Simulation summary

Pb$_{2}$BiNbO$_{6}$ (Pmm2) (at a pressure of 4 GPa) was studied in HSE06@PBE, where its calculated bandgap energy equals 2.08 eV.
SnSiO$_{4}$ (P2) (at a pressure of 3 GPa) was studied in DFT (r2SCAN), where its calculated bandgap energy equals 2.86 eV.
Bi3SbS3Te3 (R3m) was studied in PBE+D3(BJ) (remark: doubtful: the k-points may have missed a band edge, or a crossing of bands), where its calculated bandgap energy equals 0.50 eV.
Within HSE06@PBE, PbSnO2 (P4mm) (+1.5% uniaxial strain along [110], other dimensions held) is found to have a calculated bandgap energy of 1.35 eV.
Pd2AuNiGe2 (P-6m2) was studied in DFT (LDA), where its calculated bandgap energy equals 0.00 eV.
BaCaYTaO$_{6}$ (F$\bar{4}$3m) was studied in GW (G0W0@PBE), where its calculated bandgap energy equals 4.92 eV.
Within DFT (r2SCAN), yttrium monoaluminate (R32) (at a pressure of 8 GPa) is found to have a calculated bandgap energy of 4.91 eV.
Within HSE06@PBE, 4H-zinc monoselenide is found to have a calculated bandgap energy of 2.40 eV. Experiment gives ZnSe (F-43m) a band gap of 2.7 eV (p-type).
CoMnV$_{2}$O$_{7}$ (C2) (-1.5% axial strain in the [010] direction) was studied in DFT (PBEsol), where its calculated bandgap energy equals 0.00 eV.
Within DFT (PBE), VHI (P6$_{3}$/mmc) (at a pressure of 8 GPa) is found to have a calculated bandgap energy of 0.00 eV.
Within DFT (PBEsol), hafnium monophosphide (P6$_{3}$/mmc) (in the unit cell of TiP) is found to have a calculated bandgap energy of 0.00 eV.
MgZn$_{3}$O$_{4}$ (Amm2) (ε = -2.4% along [010], all other strain components zero) was studied in vdW-DF-cx, where its calculated bandgap energy equals 1.32 eV. Experiment gives Mg0.25Zn0.75O (alloy, wurtzite, P63mc) a band gap of 3.8 eV (film, 300 K, optical absorption).